Simulation summary

ordered W1.5Mo0.5CuCo5 [P4/mmm, #123], at 7.5 GPa
functional: r²SCAN
length of lattice vector a: 5.132 Å
lattice constant c: 6.877 Å
D_calc: 12.51 g/cm^3
mean NN distance: 2.495 Å
minimum distance from Co to its nearest neighbors: 2.491 Å
longest Co–X distance (X = first-shell neighbor): 2.569 Å

BaEr2CoO5 [Immm, #71]
functional: PBEsol
length of lattice vector a: 3.624 Å
b-axis length: 5.716 Å
lattice constant c: 11.35 Å
D_calc: 8.627 g/cm^3
mean NN distance: 2.178 Å
experiment: a = 3.734, b = 5.77, c = 11.421 Å (diffraction, on the paper's own axes)

SnTiSe4 [P-42c, #112], at 1.5 GPa
functional: r²SCAN
length of lattice vector a: 5.638 Å
lattice constant c: 10.61 Å
D_calc: 4.751 g/cm^3
mean NN distance: 2.418 Å
minimum distance from Se to its nearest neighbors: 2.394 Å
longest Se–X distance (X = first-shell neighbor): 2.540 Å

CrWN2 [Pmm2, #25]
functional: r²SCAN
length of lattice vector a: 2.756 Å
b-axis length: 2.787 Å
lattice constant c: 4.804 Å
D_calc: 11.87 g/cm^3
mean NN distance: 2.105 Å
minimum distance from W to its nearest neighbors: 2.115 Å

InGa3BP5 [R3m, #160], -1.5% biaxial strain in the (11-20) plane
functional: HSE06
length of lattice vector a: 3.761 Å
lattice constant c: 46.33 Å
D_calc: 4.245 g/cm^3
mean NN distance: 2.241 Å
minimum distance from P to its nearest neighbors: 1.939 Å
longest P–X distance (X = first-shell neighbor): 2.497 Å

chalcopyrite ZnSnSb2, +1.6% uniaxial strain along [110]
functional: r²SCAN
length of lattice vector a: 6.361 Å
lattice constant c: 12.58 Å
D_calc: 5.583 g/cm^3
mean NN distance: 2.694 Å
minimum distance from Zn to its nearest neighbors: 2.647 Å
longest Zn–X distance (X = first-shell neighbor): 2.661 Å
experiment: unstrained ZnSnSb2 (chalcopyrite, I-42d): a = 6.273, c = 12.546 Å (298 K), density = 5.752 g/cm³ (X-ray)

ordered Ta0.5Nb0.5Mo [Pmmm, #47], -3% biaxial strain in the (010) plane
functional: r²SCAN
length of lattice vector a: 3.120 Å
b-axis length: 4.625 Å
lattice constant c: 4.500 Å
D_calc: 11.91 g/cm^3
mean NN distance: 2.738 Å
minimum distance from Nb to its nearest neighbors: 2.738 Å

ordered In0.75Al0.25As0.5Sb0.5 [Pmm2, #25]
functional: PBEsol
length of lattice vector a: 4.378 Å
b-axis length: 4.403 Å
lattice constant c: 12.41 Å
D_calc: 5.310 g/cm^3
mean NN distance: 2.657 Å

Bi2Te3 [C2/m, #12], at 1 GPa
functional: rev-vdW-DF2
length of lattice vector a: 15.60 Å
b-axis length: 4.323 Å
lattice constant c: 9.764 Å
D_calc: 8.095 g/cm^3
mean NN distance: 2.994 Å
minimum distance from Bi to its nearest neighbors: 2.978 Å
experiment: Bi2Te3 (tellurobismuthite, Bi2Te2S type, R-3m) at ambient pressure: density = 7.862 g/cm³ (298 K, X-ray diffraction)

BaMgSeSO8 [R3, #146], at 2.5 GPa
functional: HSE06
length of lattice vector a: 4.927 Å
lattice constant c: 22.02 Å
D_calc: 4.312 g/cm^3
mean NN distance: 1.703 Å
minimum distance from Se to its nearest neighbors: 1.632 Å
longest Se–X distance (X = first-shell neighbor): 1.647 Å

IrNi5 [C2/m]
functional: PBEsol
length of lattice vector a: 7.927 Å
b-axis length: 3.535 Å
lattice constant c: 5.006 Å
D_calc: 12.15 g/cm^3
mean NN distance: 2.479 Å
∠(a, c) of the conventional cell: 108.8 degrees

NbV2P [Cmcm, #63], -2% biaxial strain in the (001) plane
functional: r²SCAN
length of lattice vector a: 3.235 Å
b-axis length: 9.041 Å
lattice constant c: 7.476 Å
D_calc: 6.860 g/cm^3
mean NN distance: 2.396 Å
minimum distance from V to its nearest neighbors: 2.352 Å

TiAl2 [Cmmm], at 4.5 GPa
functional: r²SCAN
length of lattice vector a: 3.868 Å
b-axis length: 11.94 Å
lattice constant c: 3.941 Å
D_calc: 3.717 g/cm^3
mean NN distance: 2.692 Å
minimum distance from Ti to its nearest neighbors: 2.690 Å
experiment: TiAl2 (Cmmm): a = 3.959, b = 12.094, c = 4.032 Å (diffraction, on the paper's own axes); TiAl2 (I41/amd) at ambient pressure: density = 3.512 g/cm³ (X-ray density)

PbZrO3 [Amm2]
functional: PBEsol
length of lattice vector a: 4.106 Å
b-axis length: 5.853 Å
lattice constant c: 5.985 Å
D_calc: 8.000 g/cm^3
mean NN distance: 2.088 Å
experiment: a = 4.134, b = 5.89, c = 5.897 Å (diffraction, on the paper's own axes); PbZrO3 (Pbam): density = 8.3 g/cm³

MgCdCoAs2O8 [P1]
functional: PBEsol
length of lattice vector a: 5.276 Å
b-axis length: 5.278 Å
lattice constant c: 6.783 Å
D_calc: 4.762 g/cm^3
mean NN distance: 1.790 Å
minimum distance from Mg to its nearest neighbors: 1.970 Å

B6NP5 [Pmm2]
functional: HSE06
length of lattice vector a: 3.104 Å
b-axis length: 9.321 Å
lattice constant c: 4.368 Å
D_calc: 3.072 g/cm^3
mean NN distance: 1.827 Å
minimum distance from B to its nearest neighbors: 1.600 Å